La2ScAlO6 (P-6m2)
functional: HSEsol
calculated band gap E_g: 2.89 eV

BaPtZnGa2 (I-4m2)
functional: r²SCAN
calculated band gap E_g: 0.00 eV

Cu4Hf2Te5S (Cm, monoclinic)
functional: rev-vdW-DF2
calculated band gap E_g: 0.26 eV

Mg3MnO4 (Pmmm), +1.6% biaxial strain in the (010) plane
functional: HSE
calculated band gap E_g: 3.71 eV

Cu2Bi2O2SSe (P4mm, tetragonal)
functional: HSE06+D3(BJ)
calculated band gap E_g: 1.37 eV
experiment: BiCuOS0.5Se0.5 (alloy, P4/nmm): band gap 0.89 eV (infrared diffuse reflectance)

InSb, +1.6% biaxial strain in the (110) plane, other dimensions held
functional: SG4
calculated band gap E_g: 0.00 eV
experiment: unstrained InSb (zincblende, F-43m): band gap 0.18 eV (298 K)

Mg2Hg2ZnTe5 (R3m, rhombohedral)
functional: M11-L
calculated band gap E_g: 0.00 eV

Ca2AsI (P3m1, trigonal), +3.38% shear strain between [0001] and [1-100]
functional: GGA-PBEsol
calculated band gap E_g: 1.82 eV

Ni10HgAu (C2/m, monoclinic)
functional: HSE
calculated band gap E_g: 0.00 eV

Ca2AuO2I (R-3m)
functional: HSE03
calculated band gap E_g: 2.88 eV

LiLa2AgO2S2 (P-4m2, tetragonal)
functional: r²SCAN
calculated band gap E_g: 2.75 eV

T′-La2CuO4, -0.8% biaxial strain in the (100) plane
functional: MS0
calculated band gap E_g: 0.00 eV

Fe2CoPt2Ni (P4mm, tetragonal)
functional: r2SCAN+rVV10
calculated band gap E_g: 0.00 eV

C6H12N3OP (R3m, rhombohedral)
functional: DFT-LDA
calculated band gap E_g: 3.72 eV

BaTa2Se2S4 (Cm, monoclinic), at 2 GPa
functional: MS-B86bl
calculated band gap E_g: 1.09 eV

Ba2SrZr3O9 (Pm, monoclinic), on the lattice of Ba2SrTi3O9
functional: HSE
calculated band gap E_g: 5.14 eV

In5SbS4Te5 (P3m1), on the lattice of Bi5SbS4Te5
functional: GAM
calculated band gap E_g: 0.00 eV

Ti3MoSe8 (P-3m1)
functional: rev-vdW-DF2
calculated band gap E_g: 0.00 eV

ZrMnTe4 (P-3m1, trigonal)
functional: HSE
calculated band gap E_g: 0.00 eV

Zn5MnPt6 (Immm, orthorhombic)
functional: HSE
remark: not the ground state
calculated band gap E_g: 0.00 eV

TiV2SnS8 (P2/m, monoclinic)
functional: r2SCAN+D3(BJ)
calculated band gap E_g: 0.00 eV

PbBiTe3 (P-31m), on the lattice of GeBiTe3
functional: rev-vdW-DF2
calculated band gap E_g: 0.00 eV

LaSiNbO6 (P-31c)
functional: DD-PBE0
calculated band gap E_g: 5.50 eV

36H-SiC (P3m1)
functional: DD-RSH-CAM
calculated band gap E_g: 2.92 eV
experiment: SiC (phase not stated): band gap 3.26 eV

C18H16Cl2N4O2Se2 (P-1, triclinic)
functional: PBE0
calculated band gap E_g: 3.77 eV

C12H12Br2Cl2AgN2 (P-1)
functional: MVS
remark: doubtful: the cells may be in different spin or electronic states, so their differences needn't come from the stated change
calculated band gap E_g: 0.00 eV

La2AuCdSi2 (P-6m2, hexagonal), on the lattice of La2AuZnSi2
functional: HSE
calculated band gap E_g: 0.00 eV

CuPbSiP3 (Cm)
functional: HSE
calculated band gap E_g: 0.00 eV

HfZr2VS8 (C222, orthorhombic)
functional: PBEsol+DMFT
calculated band gap E_g: 0.00 eV

BaIr2Ga5 (Immm, orthorhombic), on the lattice of BaNi2Ga5
functional: HSE
calculated band gap E_g: 0.00 eV

CsZn2I5 (C2, monoclinic)
functional: HISS+SOC
calculated band gap E_g: 4.24 eV

luzonite Cu3AsS4, at 1.5 GPa
functional: HSE
calculated band gap E_g: 0.83 eV
experiment: Cu3AsS4 (I-42m) at ambient pressure: band gap 1.2 eV